crystal  symmetry  case  functional  result  experimental value
Na3ZnYSe4  P-43m  -  PET-OMat-S (machine-learned potential)  cell volume per atom 29 Å³ per atom  -
Ag-Sn compound Ag₃Sn  Fm-3m  -  GGA-PBEsol  cell volume per atom 18 Å³ per atom  Ag3Sn (Pmmn): volume 18.49 Å³/atom (diffraction)
WTiO₄ (tungsten titanium oxide)  Cmmm  -2% equibiaxial strain in (010)  r²SCAN  theoretical energy gap 0.0 eV  -
Pd₅InAs (palladium indium arsenide)  P4/mmm  -3% equibiaxial strain in (001)  LDA  mean density of states in a window of roughly ±0.2 eV centred on E_F 0.160 states/eV per atom  -
Ca3Sr  P63/mmc  on the lattice of Ba3Sr  GGA-PBEsol  average nearest-neighbor distance 4.227 Å; Ca-site bond length averaged over the 12 nearest neighbours 4.316 Å  -
Pb₂TeSeO₆  Pm  -  PBE0@PBE  theoretical energy gap 4.3 eV  -
ZnCdHg₂S₂Te₂  P3m1  -  LDA  cell volume per atom 27 Å³ per atom  -
Nb-W-Mo compound Nb₃W₄Mo  Cmm2  -2% equibiaxial strain in (001)  GGA-PBE  largest W–ligand distance in the first coordination shell 3.240 Å; (001) out-of-plane strain 2.037 %  -